Crystal  Symmetry  System  measured  Functional  Remark  Result
trigonal S  No. 152  Bi on a lattice site, 1 in 27  undoped S (orthorhombic, Fddd): band gap = 2.6 eV  r2SCAN+D4  doubtful  calculated largest gap near E_F 1.248 eV
Bi₂Sb₂SeS₃Te₂  -  neutral S vacancy (site 1 of 3) in a sheet, 20-atom cell  -  DFT (PBE)  -  calculated largest gap near E_F 0.510 eV; calculated gap between the highest occupied and lowest unoccupied levels 0.510 eV
orthorhombic CsHClF  No. 46  O replacing Cl, 1 in 8  -  r2SCAN+D4  -  calculated largest gap near E_F 3.197 eV; calculated gap between the highest occupied and lowest unoccupied levels 2.320 eV
cubic ZnO  No. 216  -  band gap = 3.27 eV (zinc blende)  HSE06@PBE  -  calculated largest gap near E_F 2.349 eV; calculated gap between the highest occupied and lowest unoccupied levels 2.349 eV
orthorhombic SnGeO₄  No. 65  neutral native O interstitial, 24-atom cell  -  DFT (PBE)  -  calculated largest gap near E_F 0.989 eV; calculated gap between the highest occupied and lowest unoccupied levels 0.989 eV
hexagonal AlBNP  No. 187  neutral B vacancy, under +1.5% of biaxial strain in the (0001) plane (on the ordered crystal's own axes), 48-atom cell  -  hybrid DFT (HSE06)  -  calculated largest gap near E_F 0.516 eV; calculated gap between the highest occupied and lowest unoccupied levels 0.205 eV; cell spin magnetic moment 3 Bohr magnetons; highest spin magnetic moment among all atomic sites 0.315 Bohr magnetons
monoclinic LuTaO₄  No. 13  Zr replacing Ta, 1 in 4  -  hybrid DFT (HSE06)  -  calculated largest gap near E_F 5.345 eV; calculated gap between the highest occupied and lowest unoccupied levels 0.315 eV; cell spin magnetic moment 1 Bohr magnetons; highest spin magnetic moment among all atomic sites 0.307 Bohr magnetons
ScGeBiTe4  -  neutral Bi-on-Sc antisite in a sheet, 28-atom cell  -  HSE03  -  calculated largest gap near E_F 1.322 eV; calculated gap between the highest occupied and lowest unoccupied levels 1.322 eV
monoclinic WSeTe  No. 8  vanadium replacing W (next to 1 Se and 5 Te), 1 in 8  -  PBE+D3(BJ)  -  calculated largest gap near E_F 0.515 eV; calculated gap between the highest occupied and lowest unoccupied levels 0.000 eV
SnPS₃  -  Pb replacing Sn in a sheet, 1 in 6  -  HSE06@PBE  -  calculated largest gap near E_F 2.377 eV; calculated gap between the highest occupied and lowest unoccupied levels 2.377 eV
GaAlN2  R3m  neutral N vacancy (next to 3 Al and 1 Ga), 28-atom cell  -  BLYP  -  calculated largest gap near E_F 2.562 eV; calculated gap between the highest occupied and lowest unoccupied levels 0.067 eV
tetragonal ZrHfO₄  No. 115  -  -  HSE06@PBE  -  calculated largest gap near E_F 6.304 eV; calculated gap between the highest occupied and lowest unoccupied levels 6.304 eV
4H-SiC  P63mc  neutral C interstitial, 72-atom cell  undoped SiC (4H, P63mc): band gap = 3.23 eV (approximate)  HSE06@PBE  doubtful  calculated largest gap near E_F 0.993 eV
HfSTe  -  vanadium replacing Hf in a sheet, under +2% of biaxial strain in its plane, 25% V  -  MS2  doubtful: the moment doesn't fit the electron count, so bands are partly filled on this k-mesh  calculated largest gap near E_F 0.259 eV; calculated gap between the highest occupied and lowest unoccupied levels 0.000 eV
WS₂  -  2D sheet  -  optB88-vdW  -  calculated largest gap near E_F 1.973 eV; calculated gap between the highest occupied and lowest unoccupied levels 1.973 eV
YGaAl2N4  P3m1  neutral N vacancy (next to 1 Al), 32-atom cell  -  HSEsol  -  calculated largest gap near E_F 0.972 eV; calculated gap between the highest occupied and lowest unoccupied levels 0.752 eV; cell spin magnetic moment 1 Bohr magnetons; highest spin magnetic moment among all atomic sites 0.179 Bohr magnetons
wurtzite ZnSe  No. 186  Al replacing Zn, under +2% of biaxial strain in the (0001) plane, 5.56% Al  undoped ZnSe (wurtzite, P63mc): band gap = 2.83 eV  DFT-LDA  -  calculated largest gap near E_F 0.884 eV; calculated gap between the highest occupied and lowest unoccupied levels 0.000 eV
GaAl4As5  Imm2  -  -  HSE06@PBE  -  calculated largest gap near E_F 2.120 eV; calculated gap between the highest occupied and lowest unoccupied levels 2.120 eV
tetragonal Lu₂NbVO₈  No. 82  -  -  AM05+U  -  calculated largest gap near E_F 3.030 eV; calculated gap between the highest occupied and lowest unoccupied levels 3.030 eV
monoclinic BaS₂  No. 15  neutral O interstitial defect, 24-atom cell  BaS2 (C2/c): optical gap = 2.7 eV (give or take 0.1, taken as an indirect gap, at room temperature, from a Tauc plot of transmittance, on a polycrystalline film)  AM05  -  calculated largest gap near E_F 1.334 eV; calculated gap between the highest occupied and lowest unoccupied levels 1.334 eV
ScTeCl  -  Si substituting for Sc in a sheet, under +1% of biaxial strain in its plane, 14.3% Si  -  hybrid DFT (HSE06)  -  calculated largest gap near E_F 1.581 eV; calculated gap between the highest occupied and lowest unoccupied levels 1.581 eV; cell spin magnetic moment 1 Bohr magnetons; highest spin magnetic moment among all atomic sites 0.240 Bohr magnetons
trigonal W₄S₅Se₃  No. 156  -  -  HSE06@PBE  -  calculated largest gap near E_F 0.931 eV; calculated gap between the highest occupied and lowest unoccupied levels 0.931 eV
trigonal Mo₂S₃Se  No. 164  neutral S-on-Se antisite, 36-atom cell  Mo2S3Se (alloy, P63/mmc): optical gap = 1.79 eV (1 layer, photoluminescence)  PBE+D3(BJ)  -  calculated largest gap near E_F 0.600 eV; calculated gap between the highest occupied and lowest unoccupied levels 0.600 eV
tetragonal TiPtSi  No. 119  neutral Pt vacancy, under -0.8% of biaxial strain in the (001) plane (on the ordered crystal's own axes), 24-atom cell  -  hybrid DFT (HSE06)  -  calculated largest gap near E_F 0.881 eV; calculated gap between the highest occupied and lowest unoccupied levels 0.881 eV
α-quartz SiO₂  No. 152  -  band gap = 9.0 eV (quartz, approximate)  MS2  -  calculated largest gap near E_F 6.052 eV; calculated gap between the highest occupied and lowest unoccupied levels 6.052 eV
cubic CdZnIn₄O₈  No. 216  -  -  PBE0@PBE  -  calculated largest gap near E_F 3.370 eV; calculated gap between the highest occupied and lowest unoccupied levels 3.370 eV
hexagonal In₂GaAlO₆  No. 187  -  -  HSE06@PBE  -  calculated largest gap near E_F 3.522 eV; calculated gap between the highest occupied and lowest unoccupied levels 3.522 eV
trigonal Ga₄Al₄P₇As  No. 156  -  -  PBE0  -  calculated largest gap near E_F 2.578 eV; calculated gap between the highest occupied and lowest unoccupied levels 2.578 eV
CdTe  -  neutral Te-on-Cd antisite, 32-atom cell  undoped CdTe (zinc blende, F-43m): band gap = 1.5 eV  hybrid DFT (HSE06)  -  calculated largest gap near E_F 1.506 eV; calculated gap between the highest occupied and lowest unoccupied levels 1.506 eV
RbLi6BiO6  R-3m  neutral Li vacancy, 28-atom cell  -  PBE+D3(BJ)  -  calculated largest gap near E_F 2.897 eV; calculated gap between the highest occupied and lowest unoccupied levels 0.000 eV
CaFCl  P63/mmc  neutral F vacancy, 24-atom cell  -  hybrid DFT (HSE06)  -  calculated largest gap near E_F 4.994 eV; calculated gap between the highest occupied and lowest unoccupied levels 1.318 eV; cell spin magnetic moment 1 Bohr magnetons; highest spin magnetic moment among all atomic sites 0.045 Bohr magnetons
cubic Sr₃CdF₈  No. 221  Hg replacing Cd, 1 in 4  -  DFT (PBE)  doubtful  calculated largest gap near E_F 3.919 eV; calculated gap between the highest occupied and lowest unoccupied levels 3.919 eV